r2SCAN meta-GGA run on sodium tetrafluoroaluminate (NaAlF4) [Cmcm, #63] finished: volume = 11.8 Å³ per atom [experimental value: volume 11.86 Å³/atom (293 K, diffraction)]
r2SCAN meta-GGA run on ordered CsCdIn0.5Al0.5Te3 [C2/c, #15] finished: bulk modulus K = 21 GPa